DFT results

- Ce6IrO12 (R-3, No. 148): DFT-r2SCAN largest spin moment on one atom 0.494 μB
- Mg2Sc2N2SO (I4/mmm, No. 139): DFT-PBEsol bulk modulus 152 GPa
- Au4Se4Br3F (P1, No. 1): PET-MAD-S 1.6 (machine-learned potential) lowest optical phonon at the zone centre (negative if imaginary) 14.06 cm⁻¹
- SrGa4 (I4/mmm): r2SCAN+rVV10 volume 20.6 Å³/atom; vs lab value: volume = 21.22 Å³/atom (120 K, diffraction)
- Zr2RhZn (Fm-3m): optPBE-vdW lowest optical phonon at the zone centre (negative if imaginary) 70.94 cm⁻¹
- gamma′-Ni3Al (Pm-3m, No. 221): DFT-PBEsol volume 10.9 Å³/atom
- Zr2CuAs4 (P-4m2, No. 115): PET-OMat-S (machine-learned potential) (remark: without LO-TO splitting) top optical phonon 225 cm-1
- WZn (P21/m, No. 11): r2SCAN-L (remark: doubtful: it includes the strain energy of another functional's geometry) energy of formation 0.18 eV/atom